Zr2IrRh3 (space group #166) by PET-OMat-S (machine-learned potential) => lowest optical phonon at the zone centre (negative if imaginary) -77.78 cm⁻¹
CuAsO4 (space group #12) by vdW-DF-cx (remark: doubtful: it relaxed to a cell whose proportions differ from the given one's by over 8%) => mean electron mass 2.00 m_e
TlMnF3 (space group #221), +2% uniaxial strain along [001], other dimensions held by HSE => calculated band gap 4.32 eV
AlAu3O6 (space group C2/m), +1% uniaxial strain along [010], other dimensions held by r²SCAN => energy relative to the unstrained cell 1.025 meV/atom, uniaxial stress, positive in tension 3.098 GPa
La9Fe2Sn3 (space group P-3m1) by r²SCAN => density of states within about 0.4 eV of the Fermi level 0.716 states/eV per atom
BaNbP2 (space group R-3m) by r²SCAN => volume 22.6 Å³/atom
MnFe (space group P4/mmm) by MEAM (force field) => energy relative to the CuPt type structure -5.89 meV/atom
Cr3Rh4 (space group #139) by r2SCAN-L => volume 13.0 Å³/atom
Ag2ScGaS4 (space group #121) by HSE => calculated smallest direct gap 2.536 eV
LaIr2Sn2 (space group #139), on the lattice of LaIr2Ga2 by HSE => calculated band gap 0.00 eV
CoV (space group #221), +1% uniaxial strain along [110] by LAK => calculated band gap 0.00 eV
AmS2 (space group #11) by PBEsol+SOC (remark: not the ground state) => net moment 0.00 μB/atom
FeMnS3 (space group #11) by r²SCAN => density of states within about 0.2 eV of the Fermi level 0.492 states/eV per atom, spin polarisation near the Fermi level -44.19 %, largest spin moment on one atom 2.799 μB
cristobalite-type GeO2 (space group #92), +1% uniaxial strain along [100] by HSE => calculated smallest direct gap 5.538 eV, energy relative to the unstrained cell 0.147 meV/atom, uniaxial stress, positive in tension 0.510 GPa; vs experimental value: unstrained GeO2 (rutile, P42/mnm): band gap = 4.68 eV (10 K, optical absorption)
MgNbCo2 (space group Fm-3m) by r²SCAN => density 7.163 g/cm³, mean distance to the nearest neighbour 2.606 Å, lattice constant a 6.018 Å, mean distance from the Nb site to its 8 nearest neighbours 2.606 Å
Cu2MgGeS2Se2 (space group #5) by DFT-LDA => mean electron mass 0.08 m_e
YAuZn2Ge (space group I4mm) by PBEsol+SOC => density of states within about 0.2 eV of the Fermi level 0.301 states/eV per atom
Sr4MgTe5 (space group #139) by r²SCAN => calculated smallest direct gap 1.950 eV
Sr2CuTeO6 (space group I4/m) by r2SCAN+rVV10 => net moment 0.10 μB/atom
C7H8N4Te (space group #4) by r2SCAN+rVV10 (remark: doubtful) => mean electron mass 4.42 m_e
cubic K2TeBr6 by r²SCAN => mean electron mass 0.39 m_e
SiF4 (space group #15) by HSE06+D3 => calculated smallest direct gap 10.30 eV
Sn5SSe5Te4 (space group #156), +2% biaxial strain in the (0001) plane by HSE06+D3(BJ) => density of states within about 0.4 eV of the Fermi level 0.120 states/eV per atom
NiO (space group P3m1) by GGA-PBEsol => volume 10.7 Å³/atom; vs experimental value: NiO (Fm-3m): volume = 9.11 Å³/atom (diffraction)